DFT results

Calculations on the sodium ruthenium oxide Na4RuO4 (I4/m) with DFT-PBE yield a volume of 14 Å³/atom. Calculations on the niobium tungsten sulfide NbW3S8 (P-6m2) (ε_[0001] = -2%, uniaxial) with PBE+D3(BJ) yield a volume of 17 Å³/atom. Calculations on MgZn4S5 (R3m) (-1.2% uniaxial strain along [11-20]) with DFT-PBEsol yield a volume of 20 Å³/atom. Calculations on the hafnium zirconium nitride HfZr4N5 (R-3m) with PET-MAD-S 1.6 (machine-learned potential) yield a volume of 12 Å³/atom. Calculations on Co7Ti4Ge3Si3 (R3m) with DFT (r2SCAN) yield a volume of 12 Å³/atom. With PET-OMat-S (machine-learned potential), we obtain for β1-Cu3Al (Fm-3m) a volume of 12 Å³/atom. With DFT-PBEsol, we obtain for hcp Ti a volume of 17 Å³/atom. In experiments on it, the volume is 17.64 Å³/atom (diffraction). Calculations on MoNb5C3B3 (P3m1) (at 2.5 GPa) with DFT (r2SCAN) yield a volume of 11 Å³/atom. With MACE-MPA-0 (machine-learned potential), we obtain for CoRu (P2/m) a volume of 12 Å³/atom. Calculations on TmCo9Sn4 (I4/mcm) with DFT-PBE yield a volume of 15 Å³/atom. Calculations on MoN (P63/mmc) with PET-OMAD-S (machine-learned potential) yield a volume of 10 Å³/atom. In experiments on MoN (P63mc), the volume is 10.01 Å³/atom (diffraction). Calculations on the cadmium actinium mercury germanide CdAc4HgGe2 (R-3m) with DFT-PBEsol yield a volume of 30 Å³/atom. Calculations on Al2PAs (R3m) (+1% (0001) biaxial strain) with DFT (r2SCAN) yield a volume of 22 Å³/atom. Calculations on the gallium nitride GaN (P-6m2) with DFT (LDA) (remark: doubtful: it relaxed to a cell whose proportions differ from the given one's by over 8%) yield a volume of 13 Å³/atom. Experimentally, GaN (P63mc) has a volume of 11.52 Å³/atom (diffraction). Calculations on Hg4SSe2Te (P3m1) with Stillinger-Weber (force field) yield a volume of 29 Å³/atom. With PET-MAD-S 1.6 (machine-learned potential), we obtain for Zr2CN (P4/mmm) (+1.5% (100) biaxial strain) a volume of 13 Å³/atom. Calculations on zinc-blende InN (ε_[111] = +2%, uniaxial) with PET-OMat-S (machine-learned potential) yield a volume of 16 Å³/atom. In the lab, unstrained InN (P63mc) shows a volume of 15.39 Å³/atom (diffraction). Calculations on bixbyite Ga2O3 with DFT-PBEsol yield a volume of 10 Å³/atom. Experiment gives Ga2O3 (C2/m) a volume of 10.44 Å³/atom (273 K, diffraction). Calculations on Ni6SbS2 (I4mm) with MACE-MPA-0 (machine-learned potential) yield a volume of 13 Å³/atom. Calculations on Mg2SiCO6 (R32) with SevenNet-l3i5+D3(BJ) (machine-learned potential) yield a volume of 10 Å³/atom. Calculations on TiTaNbRu3 (Pmm2) (-2.25% biaxial strain in the (001) plane) with DFT (r2SCAN) yield a volume of 15 Å³/atom. Calculations on VTi3CN3 (Amm2) with DFT-PBE yield a volume of 9 Å³/atom. With PBE+U, we obtain for the strontium chromium manganese oxide SrCr2Mn2O8 (C2/m) a volume of 11 Å³/atom. Calculations on BAlNP (R3m) (+1% (0001) biaxial strain) with SevenNet-l3i5 (machine-learned potential) yield a volume of 12 Å³/atom. Calculations on the rhodium nickel zinc carbide RhNi2Zn2C2 (Pbam) with DFT-PBE yield a volume of 12 Å³/atom. With SevenNet-l3i5 (machine-learned potential), we obtain for the ruthenium nickel germanide RuNi2Ge (Fm-3m) a volume of 13 Å³/atom. Calculations on InPS4 (I-4) with DFT (r2SCAN) yield a volume of 25 Å³/atom. As measured, InPS4 (I-4) has a volume of 23.87 Å³/atom (diffraction). Calculations on the manganese aluminum arsenide Mn2AlAs3 (P-6m2) (at 9 GPa) with MACE-MPA-0 (machine-learned potential) yield a volume of 15 Å³/atom. Calculations on the potassium sulfide K2S (P63/mmc) with DFT-PBEsol yield a volume of 27 Å³/atom. As measured, K2S (Fm-3m) has a volume of 33.65 Å³/atom (diffraction). Calculations on CSi4 (C2) with DFT-PBE yield a volume of 16 Å³/atom. Calculations on the magnesium zinc tin oxide MgZnSn2O6 (R3) (-1% (0001) biaxial strain) with rigid-ion Morse (force field) yield a volume of 11 Å³/atom. With rVV10, we obtain for Ca3H2I4 (I4/mmm) (at 6 GPa) a volume of 30 Å³/atom.